## Cd3PCl3 (space group Pm)
r2SCAN results
mean electron mass: 0.26 electron masses

## C16H6Cl2N4 (space group P21/c), at 3 GPa
r²SCAN+D3(BJ) results
volume: 9.7 Å³ per atom
experiment: C16H6Cl2N4 (P21/c) at ambient pressure: volume = 11.69 Å³/atom (296 K, diffraction)

## NaFeH3 (space group P63/mmc), ++−− spin pattern
AM05 results
largest spin moment on one atom: 0.272 μB

## La3TiO (space group Pm-3m)
PBEsol results
density of states within about 0.4 eV of the Fermi level: 1.192 states/eV per atom
highest zone-centre vibration of the computed cell: 395.3 cm⁻¹

## Ag2MnTeO6 (space group R3)
SevenNet-0+D3(BJ) (machine-learned potential) results
lowest optical phonon at the zone centre (negative if imaginary): 78.30 cm⁻¹

## V2W3Sn (space group Cmmm)
PBEsol results
energy of formation: 0.20 eV per atom

## Mg2RuFeO6 (space group R3), R3 chemical order, 23% hetero-pairs
rVV10 results
theoretical band gap: 0.00 eV

## Ta2Os (space group P-3m1)
RPA@r²SCAN results
energy of formation: -0.18 eV per atom

## Ni3AgCuAl3 (space group Pmm2)
SevenNet-0 (machine-learned potential) results
lowest optical phonon at the zone centre (negative if imaginary): 68.94 cm⁻¹

## La2FeIr4Pb3 (space group P-4m2)
PBEsol+DMFT results
largest lasting moment of a d shell in the paramagnet: 2.596 μB
largest instantaneous moment of a d shell: 2.792 μB

## Ga2Al3N5 (space group Imm2), shear strain of +2.25% between the [001] and [100] directions
HSE06 results
theoretical smallest direct gap: 4.409 eV
energy relative to the unstrained cell: 3.065 meV/atom
shear stress: 4.069 GPa
experiment: Ga2Al3N5 (alloy, P63mc): band gap = 5.0 eV (film, 10 K, band-edge photoluminescence peak)

## C2H6Cd (space group P21/c), 4 GPa
r²SCAN+D4+SOC results
volume: 8.2 Å³ per atom
experiment: C2H6Cd (P21/c) at ambient pressure: volume = 11.16 Å³/atom (150 K, diffraction)

## Cu2ZnCdGa2S6 (space group P1), -1.2% biaxial strain in the (001) plane
DD-RSH-CAM results
theoretical band gap: 2.26 eV

## CaGeP2O8 (space group C2/c)
PBEsol results
volume: 11.6 Å³ per atom
experiment: volume = 11.48 Å³/atom (293 K, diffraction)

## CsHgAlCl6 (space group P312)
HSE06 results
energy of formation: -1.43 eV per atom

## V3Se4 (space group P-1), +0.75% uniaxial strain parallel to [001]
r2SCAN results
remark: doubtful: it relaxed to a cell whose proportions differ from the given one's by over 8%
largest spin moment on one atom: 2.369 μB
energy relative to the unstrained cell: 0.287 meV/atom
uniaxial stress, positive in tension: 0.717 GPa

## C2H4S2 (space group Pna21), +1.5% shear strain between [010] and [100]
rVV10 results
shear stress: 0.041 GPa

## LiFeF6 (space group R-3)
HSE06 results
remark: doubtful: it includes the strain energy of another functional's geometry
energy of formation: -1.97 eV per atom

## Sn4Ge2S3Te3 (space group P3m1)
PET-OMat-S (machine-learned potential) results
volume: 27.4 Å³ per atom

## NiAu3In (space group I4mm), 20 GPa
LAK results
density of states within about 0.2 eV of the Fermi level: 0.409 states/eV per atom

## NbSnPtS6 (space group P3m1)
LDA results
volume: 19.0 Å³ per atom

## Ca4Sn2S3O5 (space group Pm), biaxially strained by +0.5% in the (001) plane
WC results
mean electron mass: 0.32 electron masses

## Zn4S3Te (space group R3m), at 2 GPa
PBE0 results
theoretical smallest direct gap: 1.899 eV

## Cs2LiRhF6 (space group P-3m1), +2% uniaxial strain parallel to [11-20]
DD-r²SCANH results
theoretical smallest direct gap: 7.849 eV